DFT results

| formula | symmetry | case | functional | remark | result | measured |
|---|---|---|---|---|---|---|
| LaAs2 | P21/c, No. 14 | (111) facet | PBEsol | - | work function 4.06 eV | - |
| Sc5Ta2N8 | Cmcm, No. 63 | (130) facet | r²SCAN | - | work function 2.66 eV | - |
| Nd8PaO4(AsO4)7 | P1, No. 1 | - | r²SCAN | - | formation energy -2.68 eV per atom | - |
| BC2N | Cm, No. 8 | - | r2SCAN+rVV10 | - | shear modulus 109 GPa; Young's modulus 265 GPa | BC2N (cubic (c-BC2N)): shear modulus = 238 GPa (polycrystal, nanostructure, nanocrystalline, Brillouin scattering) |
| RbSc19Zr4O4 | P-6m2, No. 187 | - | r²SCAN | - | formation energy -0.87 eV per atom | - |
| ScSnS2Br | Pnma, No. 62 | - | HSE06 | - | theoretical least direct gap 2.05 eV; theoretical band gap with spin-orbit coupling 1.74 eV | - |
| Ag4Hg4V3O12(AsO4) | P2, No. 3 | - | r²SCAN | - | bulk modulus 61 GPa | - |
| Cu9Mg2GaSn4Te16 | P-4, No. 81 | - | r²SCAN | - | net magnetic moment 0.00 μB per atom | - |
| Gd3O(CO3)3(OH) | C2, No. 5 | - | r²SCAN | - | shear modulus 41 GPa; Young's modulus 107 GPa | - |
| Ba2Nb7O8Cl2 | I4/mmm | - | r²SCAN | - | mean surface energy of the equilibrium shape 0.37 J/m²; share of the equilibrium shape on its main form of face 78 %; flatness of the equilibrium shape 7.18; elongation of the equilibrium shape 1; sphericity of the equilibrium shape 0.52; formation energy of a 5 nm particle -2.324 eV per atom | - |
| Rb2Ti2O5 | P4/nmm, No. 129 | - | r²SCAN | - | formation energy -2.81 eV per atom | - |
| YHf2Re6 | Cmcm, No. 63 | (401) facet | r²SCAN | - | surface energy 2.97 J/m² | - |
| Na2Mg7 | P-3m1, No. 164 | - | HSE06 | - | theoretical band gap 0.00 eV | - |
| Ba3AlO3NH2 | Pnma | - | r2SCAN+rVV10 | - | volume 16.1 Å³ per atom | - |
| InSb3O6(PO4)2 | P1, No. 1 | - | a fit to the RPA's screening (on r2SCAN's bands) | - | inverse range of the screening 1.42 Å⁻¹ | - |
| TaRh2 | Pnma, No. 62 | - | r²SCAN | - | bulk modulus 255 GPa | - |
| Ca2Ni17 | R-3m, No. 166 | - | r²SCAN | - | volume 12.4 Å³ per atom | - |
| HfGe | Cmcm, No. 63 | (010) facet | r²SCAN | - | surface energy 1.10 J/m² | - |
| ordered Mg0.7Zn0.3O | Cmmm, No. 65 | - | HSE06 | - | least vertical distance from the electrons' band to the next, near its edge, in HSE06, up to 5 eV 2.10 eV | - |
| KTlSO4 | Pnma, No. 62 | - | PBEsol | - | theoretical band gap 4.64 eV | - |
| Zn2TaN3 | Cmc21 | - | r2SCAN+rVV10 | - | bulk modulus 161 GPa | - |
| Mn2C | I41/amd, No. 141 | - | r²SCAN | - | formation energy 0.00 eV per atom | - |
| NiGa | P6/mmm, No. 191 | - | r²SCAN | - | volume 13.9 Å³ per atom | NiGa (Pm-3m): volume = 12.09 Å³/atom (diffraction) |
| pseudobrookite-type MgTi2O5 | - | - | HSE06 | - | theoretical least direct gap 4.54 eV | band gap = 3.6 eV (298 K) |
| Rh9(NH3)2(AsS)9 | P21 | - | rev-vdW-DF2 | - | formation energy -0.56 eV per atom | - |
| Zr6Ru6OsAl | R-3, No. 148 | (07-72) facet | r²SCAN | - | work function 3.59 eV | - |
| Zr5Pt2In4 | Pnma | (111) surface | r²SCAN | - | surface energy 1.53 J/m² | - |
| IrSbTe | P213, No. 198 | - | r2SCAN+rVV10 | - | volume 22.1 Å³ per atom | - |
| NbGa2 | I41/amd | - | r²SCAN | - | density 7.99 g/cm³; energy above competing phases 39 meV/atom; cohesive energy 4.38 eV/atom; states at Fermi level 0.34 per eV per atom | - |
| Ca2Pd3O8 | R-3m, No. 166 | - | r²SCAN | - | net magnetic moment 0.00 μB per atom | - |
| SrLa3Al4O12 | R-3m, No. 166 | - | r²SCAN | the magnetic order is undecided | net magnetic moment 0.00 μB per atom | - |
| Ba5FeMo4O20 | I41/a, No. 88 | - | r2SCAN+U | - | density 4.83 g/cm³; energy above competing phases 38 meV/atom | - |